{"formula": "K7Te8", "sg": "P2/m, No. 10", "xc": "r2SCAN meta-GGA", "formation energy from the elements [eV atom⁻¹]": -0.9}
{"formula": "Ga5Lu4Os3", "sg": "Amm2, No. 38", "xc": "DFT (PBE)", "volume [Å3/atom]": 18}
{"formula": "C2KPtRb", "sg": "P3m1, No. 156", "xc": "r²SCAN+rVV10", "volumetric mass density [g/cm^3]": 4.66, "energy above the convex hull of competing phases [meV per atom]": 6, "cohesion energy [eV atom⁻¹]": 4.79}
{"formula": "A15 HgTi3", "sg": "Pm-3n, No. 223", "xc": "PBEsol+DMFT at 600 K with a fixed double counting", "magnetic-ion share of the DMFT DOS at the gap edge where that share is smaller (0 if gapless or if a wide band sets the gap) [%]": 0.0}
{"formula": "F3IrO2", "sg": "C2/m, No. 12", "xc": "r²SCAN+D4", "total magnetic moment per atom [μB per atom]": 0.0}
{"formula": "Co2NiTi", "sg": "P4/mmm, No. 123", "case": "double counting: fixed, kelvin: 600", "xc": "PBEsol+DMFT at 600 K with a fixed double counting, paramagnetic", "energy gap from paramagnetic DMFT [eV]": 0.0, "correlation-induced mass enhancement calculated with DMFT": 1.7, "DMFT-calculated electronic heat capacity coefficient per f.u. [mJ/(mol K²)]": 25.7, "largest PM-state long-lived site magnetic moment along one axis calculated with DMFT [μB]": 0.5, "largest instantaneous local magnetic moment along one axis from DMFT [μB]": 1.61}
{"formula": "F6Hg2NaTi", "sg": "C2, No. 5", "xc": "r²SCAN+U", "volumetric mass density [g/cm^3]": 5.44, "energy above the convex hull of competing phases [meV per atom]": 14, "electronic DOS g(E_F) [per eV per atom]": 0.04}
{"formula": "MnIrAs", "sg": "P21/m", "xc": "r2SCAN meta-GGA", "volume [Å3/atom]": 16}
{"formula": "NaLiZnCl4", "sg": "I-4", "xc": "r²SCANh", "total magnetic moment per atom [μB per atom]": 0.0}
{"formula": "Li2HoSb", "sg": "Fm-3m", "xc": "r2SCAN meta-GGA", "remark": "4f levels left out", "calculated VBM–CBM gap [eV]": 0.0}
{"formula": "PbTh", "sg": "I41/amd, No. 141", "xc": "r2SCAN meta-GGA", "volume [Å3/atom]": 31, "observed": "volume = 29.15 Å³/atom (diffraction)"}
{"formula": "CoGa2Se4", "sg": "I-4, No. 82", "xc": "r2SCAN meta-GGA", "largest local moment [μB]": 2.35, "saturation magnetization [T]": 0.00, "FM stabilisation energy against the most favourable competing order [meV per magnetic atom]": -14}
{"formula": "IO5Rb3", "sg": "Cmcm, No. 63", "xc": "HSE06 hybrid DFT", "calculated VBM–CBM gap [eV]": 4.0}
{"formula": "B4Ir2Li7Rh5", "sg": "Cmmm, No. 65", "xc": "r2SCAN meta-GGA", "volume [Å3/atom]": 12}
{"formula": "H6K2LuRe", "sg": "Fm-3m, No. 225", "xc": "r²SCAN+rVV10", "formation energy from the elements [eV atom⁻¹]": -0.1}
{"formula": "thallium cobalt trichloride (TlCoCl3)", "sg": "P63/mmc, No. 194", "xc": "r²SCAN+U", "energy difference ΔE = E(AFM) − E(FM) with both states in the same structure [meV per magnetic atom]": -10.1, "change in ferromagnetic stabilization energy per 1% increase in volume [meV per magnetic atom]": 0.78, "ferromagnetic moment size normalised to that in the antiparallel configuration": 1.00, "relative volume excess of the ferromagnetic state over the antiparallel spin state [%]": 0.41}
{"formula": "MgMn2N3", "sg": "P3112, No. 151", "xc": "r2SCAN meta-GGA", "total magnetic moment per atom [μB per atom]": 0.0}
{"formula": "TlAuSe3", "sg": "C2/c", "xc": "vdW-DF3-opt2", "formation energy from the elements [eV atom⁻¹]": -0.1}
{"formula": "C2FeKN4", "sg": "I-42d, No. 122", "xc": "r2SCAN meta-GGA", "volume [Å3/atom]": 19}
{"formula": "molybdenum oxytrichloride (MoOCl3)", "sg": "P42/mnm, No. 136", "xc": "r²SCAN+rVV10", "calculated VBM–CBM gap [eV]": 0.1}
{"formula": "Cu2NiO4", "sg": "Pmma", "xc": "r2SCAN meta-GGA", "volumetric mass density [g/cm^3]": 6.05, "energy above the convex hull of competing phases [meV per atom]": 82, "cohesion energy [eV atom⁻¹]": 4.16, "electronic DOS g(E_F) [per eV per atom]": 0.47}
{"formula": "Rb2Li2PbO4", "sg": "C2/m", "xc": "r2SCAN meta-GGA", "formation energy from the elements [eV atom⁻¹]": -1.6}
{"formula": "Na2V2As2O", "sg": "I4/mmm", "xc": "r2SCAN meta-GGA", "volumetric mass density [g/cm^3]": 4.33, "energy above the convex hull of competing phases [meV per atom]": -23, "cohesion energy [eV atom⁻¹]": 4.01, "electronic DOS g(E_F) [per eV per atom]": 0.36}
{"formula": "NiPt", "sg": "R-3m", "xc": "r2SCAN meta-GGA", "total magnetic moment per atom [μB per atom]": 0.6, "observed": "Ni0.5Pt0.5 (alloy, Fm-3m): saturation moment per atom = 0.22 μB (average moment per atom)"}
{"formula": "europium hafnate (Eu2Hf2O7)", "sg": "P-4m2, No. 115", "xc": "r2SCAN meta-GGA", "remark": "the magnetic order is undecided", "largest local moment [μB]": 5.94, "saturation magnetization [T]": 0.93, "FM stabilisation energy against the most favourable competing order [meV per magnetic atom]": 0.0}
{"formula": "Co2O2(OH)2·H2O", "sg": "P1", "case": "no spin", "xc": "r²SCAN+rVV10", "volume [Å3/atom]": 8}
{"formula": "AsMg3Sb", "sg": "R3m, No. 160", "xc": "r²SCAN+rVV10", "volume [Å3/atom]": 26}
{"formula": "Nb7Fe3B8", "sg": "P6/mmm", "xc": "DFT (PBE)", "formation energy from the elements [eV atom⁻¹]": -0.7}
{"formula": "B2KPt3", "sg": "P6/mmm, No. 191", "xc": "r2SCAN meta-GGA", "calculated VBM–CBM gap [eV]": 0.0}
{"formula": "Cs2O3Pb2", "sg": "R-3m, No. 166", "xc": "r²SCAN+rVV10", "volume [Å3/atom]": 26}
{"formula": "InLi4", "sg": "R-3m, No. 166", "xc": "r2SCAN meta-GGA", "volumetric mass density [g/cm^3]": 2.56, "energy above the convex hull of competing phases [meV per atom]": 4, "cohesion energy [eV atom⁻¹]": 1.99, "electronic DOS g(E_F) [per eV per atom]": 0.33}
{"formula": "BH6InRb2", "sg": "P21/m, No. 11", "xc": "r2SCAN meta-GGA", "volumetric mass density [g/cm^3]": 2.67, "energy above the convex hull of competing phases [meV per atom]": 31, "cohesion energy [eV atom⁻¹]": 2.75}